Simulation summary

With PET-OMAD-S+D3(BJ) (machine-learned potential), we obtain for Zn2GeSiP4 (No. 82) a volume per atom of 18.7 Å³ per atom. Calculations on Ag4MgCaSe8 (No. 82) with DFT-PBEsol yield a bulk modulus K of 47 GPa. Calculations on Al3CuTi4 (No. 123) with DFT-PBEsol yield a volume per atom of 15.2 Å³ per atom. Calculations on Al2Ru3W (No. 123) (+2% biaxial (100) strain at constant perpendicular cell length) with PBEsol+DMFT yield a maximum dynamically screened moment of a d shell in the paramagnetic state of 0.066 Bohr magnetons, a max. instantaneous d moment of 1.492 Bohr magnetons and a QP mass enhancement of 1.095. With vdW-DF-C09, we obtain for rhombohedral lanthanum iron oxide (No. 167) a magnetization M of 0.72 μB per atom. In experiments on LaFeO3 (orthorhombic perovskite, Pnma), the saturation moment per atom is 0.0088 μB (single crystal, in a saturating field, weak ferromagnetic moment of canted antiferromagnet). With DFT-PBEsol, we obtain for silver indium ditelluride (No. 122) (biaxially strained by -2.4% in the (100) plane) (remark: doubtful: the gap is so narrow that the bands may be crossed or inverted) a computed E_gap of 0.07 eV. As measured, unstrained AgInTe2 (I-42d) has a band gap of 0.96 eV. Calculations on lithium orthophosphate (No. 215) with DFT (LDA) yield a volume per atom of 14.5 Å³ per atom. Measurements on Li3PO4 (Pnma) find a volume of 9.85 Å³/atom (diffraction). With PET-OMat-S (machine-learned potential), we obtain for Co2CaO6 (No. 162) (+1.5% [11-20] uniaxial strain) a lowest zone-centre optic mode frequency (negative when imaginary) of 168.1 cm⁻¹. With MACE-MPA-0 (machine-learned potential), we obtain for Cd2VO4 (C2/m) a shear modulus (VRH average) of 33.42 GPa, a Young's modulus E in the Hill approximation of 90.93 GPa, a highest zone-center phonon frequency of the computed cell of 683.1 cm⁻¹, a Poisson's ratio (Voigt–Reuss–Hill average) of 0.360, a polycrystalline longitudinal elastic wave velocity v_l of 5.157 km s⁻¹ and a transverse sound velocity v_t of the polycrystalline aggregate of 2.411 km s⁻¹. Calculations on Na2CuAs (Cmcm) (-2% uniaxial strain along [001]) with DFT-r2SCAN yield a lowest zone-centre optic mode frequency (negative when imaginary) of 95.11 cm⁻¹. With DFT-r2SCAN, we obtain for ZnMgO2 (No. 115) (-2% [001] uniaxial strain) a strain energy of 0.803 meV/atom and a σ (uniaxial, tension positive) of -1.137 GPa. With HSE06+BSE, we obtain for NaLi3Se2 (P-4m2) a refractive index at λ = 589 nm from the Bethe–Salpeter equation of 2.368. With DFT-PBEsol, we obtain for CrMo2VO6 (No. 146) an elastic constant C33 of 534.2 GPa, an elastic constant C44 of 203.7 GPa, a Poisson's ratio (Voigt–Reuss–Hill average) of 0.343, a polycrystalline longitudinal elastic wave velocity v_l of 7.808 km s⁻¹, a transverse sound velocity v_t of the polycrystalline aggregate of 3.814 km s⁻¹ and a Debye temperature from elastic constants of 599.6 K. With rVV10, we obtain for C3BrN (No. 11) (remark: doubtful: it relaxed to a cell whose proportions differ from the given one's by over 8%) a CBM effective mass of 0.96 m_0. Calculations on Zn2Mg2S3Te (No. 38) (-1.2% [010] uniaxial strain) with DFT-r2SCAN yield a static ε_r of 8.2. With AM05, we obtain for InZn2YMg (No. 119) a lowest zone-centre optic mode frequency (negative when imaginary) of 99.97 cm⁻¹. With optB88-vdW, we obtain for CrB-type niobium monoboride a D(E) averaged from about 0.2 eV below to about 0.2 eV above E_F of 0.241 states/eV per atom and a mean carrier speed at the Fermi energy of 5.846 10⁵ m/s. With DFT-r2SCAN, we obtain for PbHfO4 (No. 88) a volume per atom of 12.0 Å³ per atom. With PET-OMAD-S (machine-learned potential), we obtain for Hg3La2Ba (No. 123) an elastic constant C44 of 19.71 GPa, a Poisson's ratio (Voigt–Reuss–Hill average) of 0.372, a polycrystalline longitudinal elastic wave velocity v_l of 2.541 km s⁻¹, a transverse sound velocity v_t of the polycrystalline aggregate of 1.147 km s⁻¹ and a Debye temperature from elastic constants of 123.8 K. Calculations on elpasolite CuKCs2F6 with WC yield a largest local magnetic moment (spin contribution) of 1.043 Bohr magnetons. Calculations on InAg2Au (No. 139) with DFT-PBEsol yield a D(E) averaged from about 0.2 eV below to about 0.2 eV above E_F of 0.300 states/eV per atom, a mean carrier speed at the Fermi energy of 11.40 10⁵ m/s, a shear modulus (VRH average) of 26.94 GPa, a Young's modulus E in the Hill approximation of 74.99 GPa, an elastic constant C11 of 135.8 GPa and an elastic constant C12 of 114.9 GPa. Calculations on Al4In3P4As3 (No. 160) (at 1 GPa) with DFT-PBEsol (remark: without LO-TO splitting) yield a highest phonon wavenumber at q = 0 (without LO–TO splitting) of 450 cm⁻¹. Calculations on Al5InP6 (No. 21) with PET-OMat-S+D3(BJ) (machine-learned potential) yield a Debye temperature from elastic constants of 470.6 K. Calculations on NiMoW2 (No. 123) with DFT-r2SCAN yield a ρ_calc of 14.99 g/cm3, a nearest-neighbor distance averaged over all atoms of 2.725 Å, a lattice constant a of 3.897 Å, a unit-cell parameter c of 3.810 Å and an average of the 12 shortest interatomic distances from the Mo site of 2.735 Å.